First-principles data

- CoPt2Ni8 (space group C2/m), -0.5% biaxial strain in the (010) plane: DFT (PBEsol) total magnetic moment per atom 0.68 μ_B/atom
- CaTl2Se2O8 (space group R-3m): SOGGA conduction-band effective mass 0.58 m0
- Au7In2Ga2 (space group C2/m): hybrid DFT (HSE06) mean atomic volume 20.0 Å3/atom
- NbW2S3Se3 (space group P3m1): SCAN+rVV10 (remark: doubtful: it includes the strain energy of another functional's geometry) ΔH_f -0.81 eV atom⁻¹
- C6H4F4I2N2 (space group P-1): r2SCAN+D3(BJ) (remark: doubtful) conduction-band effective mass 4.62 m0
- wurtzite InSb (space group P6_3mc), at 1 GPa: DFT (PBEsol) mean atomic volume 33.9 Å3/atom; vs experiment: InSb (F-43m) at ambient pressure: volume = 33.85 Å³/atom (diffraction)
- Cu2B2SSe3 (space group C2), 42% unlike-species pairs, C2 ordering: DFT (PBEsol) (remark: doubtful: it relaxed to a cell whose proportions differ from the given one's by over 8%) mean atomic volume 15.8 Å3/atom
- Mo15Co (space group Pm-3m), under uniaxial strain of +0.75% in the [111] direction: DFT (PBEsol) total magnetic moment per atom 0.09 μ_B/atom
- Fe2CoPd (space group P-6m2): DFT (PBEsol) mean atomic volume 12.1 Å3/atom
- Ti10Zn8GaGe (space group I4/mmm): SG4 DOS near E_F (about ±0.4 eV) 0.951 states/eV per atom
- HfTi2PdNi3P4 (space group Pm): hybrid DFT (HSE06) mean atomic volume 14.1 Å3/atom
- CrMoCN (space group P3m1), +1% biaxial strain parallel to (0001): WC DOS near E_F (about ±0.2 eV) 0.499 states/eV per atom, ⟨v_F⟩ 4.063 10⁵ m/s
- TiCo2IrSi5 (space group P3m1), -0.5% biaxial strain parallel to (0001): rSCAN DOS near E_F (about ±0.2 eV) 0.496 states/eV per atom
- TaCo (space group Immm): DFT (PBEsol) mean atomic volume 14.0 Å3/atom
- Cr2PdTe6 (space group P-31m), under uniaxial strain of +1% in the [11-20] direction: HSE12s total magnetic moment per atom 0.58 μ_B/atom
- Ba2CdS3 (space group Pnma), +3.6% shear strain between [100] and [001]: rev-vdW-DF2 calculated band gap 1.92 eV
- ScAuAg (space group I4mm): DFT (LDA) ΔH_f -0.65 eV atom⁻¹
- ε-Bi2O3, -2.4% biaxial strain parallel to (001): DFT (r2SCAN) lattice parameter a 4.963 Å, b-axis lattice constant 12.39 Å, c-axis length 5.650 Å, density ρ 8.911 g/cc, ⟨d_NN⟩ 2.118 Å, minimum distance from O to its nearest neighbors 2.102 Å; vs experiment: Bi2O3 (Pccn): a = 4.955, b = 12.73, c = 5.585 Å (293 K, diffraction, on the paper's own axes); unstrained Bi2O3 (α (bismite), P21/c): density = 9.371 g/cm³ (298 K, X-ray density)
- Ba5SrLa2Zn8 (space group I4/mmm): r2SCAN+SOC (remark: doubtful) DOS near E_F (about ±0.4 eV) 0.805 states/eV per atom
- KHS (space group Pmm2): rev-vdW-DF2 conduction-band effective mass 0.47 m0
- PbCd2HgSe4 (space group Aem2): PET-OMat-S (machine-learned potential) mean atomic volume 32.7 Å3/atom
- Y3HfN4 (space group Cmmm): PET-OMAD-S (machine-learned potential) mean atomic volume 13.4 Å3/atom
- BaCaO2 (space group P4/mmm): DFT (LDA) modulus of rigidity (Hill average) 51.26 GPa, polycrystalline Young's modulus (Hill) 131.2 GPa, stiffness matrix element C11 163.2 GPa, stiffness matrix element C12 75.26 GPa, stiffness matrix element C13 56.62 GPa
- Pb6Hg2TeSSe6 (space group I4mm): DFT (r2SCAN) mean atomic volume 28.5 Å3/atom